DFT results

Sc6FeSb2 [P-62m] by r2SCAN -> computed band gap 0.00 eV
Ba3In2O5F2 [I4/mmm, no. 139] by G0W0 with spin-orbit coupling -> computed band gap 3.95 eV
Ti5NbFe4 [P4/mmm, no. 123] by r2SCAN -> computed band gap 0.00 eV
Cu2BeGeSe4 [I-4] by HSE06+D3 -> computed band gap 1.60 eV
CdZn2O3 [Cmc21] by HSE06 -> computed band gap 1.86 eV
LiCuIn2Te4 [I-4, no. 82] by HSEsol -> computed band gap 1.59 eV
Mg2InSbO6 [R3, no. 146] by HSE06 -> computed band gap 4.07 eV
Ag2Mo2O7 [P-1, no. 2] by HSE06 -> computed band gap 2.40 eV; vs expt.: band gap = 2.63 eV (diffuse reflectance)
MgCdZn2S4 [I-42m] by HSE06 -> computed band gap 3.22 eV
ZnTa2N4 [Fd-3m, no. 227] by HSE06 -> computed band gap 1.13 eV
LaAg(CO3)2 [Pmc21, no. 26] by HSE06 -> computed band gap 4.53 eV
Ca2BNF12 [R-3m], no spin by r²SCAN0 -> computed band gap 3.98 eV
Mg3In2Se6 [R3, no. 146] by r²SCANh -> computed band gap 2.11 eV
Ga2TeS2 [Cc, no. 9] by HSE06 -> computed band gap 1.35 eV
Sc3S [Cmcm, no. 63] by r2SCAN -> computed band gap 0.00 eV
Be2SnSiP4 [I-4] by HSE06 -> computed band gap 1.63 eV
ruarsite (RuAsS) [P21/c] by HSE06 -> computed band gap 1.55 eV; vs expt.: optical gap = 1.2 eV (arsenopyrite type, 298 K, approximate, diffuse reflectance)
Cu3PS4 [Pmn21] by DD-r²SCANH with spin-orbit coupling -> computed band gap 2.17 eV
MoNi5 [P-62m] by r2SCAN -> computed band gap 0.00 eV
K3Ca2F7 [I4/mmm, no. 139] by HSE06 -> computed band gap 8.19 eV
Zr8O2N3 [C2/m, no. 12] by HSE06 -> computed band gap 0.00 eV
TaCu63 [Fm-3m] by r2SCAN -> computed band gap 0.00 eV
Zr7Nb(P2O7)8 [P-1, no. 2] by PBE0 -> computed band gap 2.94 eV
Be36Si(CN2)35N2 [I-42m, no. 121] by HSE06 -> computed band gap 3.91 eV
Ca7Zr4VO16 [Cm, no. 8] by HSE06 -> computed band gap 2.57 eV
BiTeBr [P3m1] by HSE06+D3 -> computed band gap 1.59 eV; vs expt.: band gap = 0.6 eV (CdI2 type, approximate value)
ScW7Mo24 [Fm-3m, no. 225] by r2SCAN -> computed band gap 0.00 eV
Zn16Ti16O47Te [P1, no. 1], nonmagnetic calculation by r²SCANh -> computed band gap 2.49 eV
Zr3Se [P42/n] by r2SCAN -> computed band gap 0.00 eV
Ba3Ho2O6 [I4/mmm, no. 139] by GW (G0W0@r²SCAN) (remark: 4f levels left out) -> computed band gap 4.41 eV
Ag4CdSi2S7 [Cc, no. 9] by DD-RSH-CAM with spin-orbit coupling -> computed band gap 2.89 eV
MgInCrO4 [Imma, no. 74] by r²SCANh -> computed band gap 3.89 eV